Ga4AsSb3; DFT-PBEsol; mixing energy relative to the binary end members 22.1 meV/atom
KSrVO<sub>4</sub> (No. 62); DFT (r2SCAN); calculated band gap 4.28 eV
CuGaSe2, doped with 10^19 cm⁻³ P, grown at 800 °C with anion share 1 and copper share 1; r2SCAN; acceptor level E<sub>A</sub> 0.0408 eV
thortveitite-type Mg<sub>2</sub>P<sub>2</sub>O<sub>7</sub>; DFT (r2SCAN); V/N 10.6 A^3/atom; vs expt.: volume = 10.69 Å³/atom (diffraction)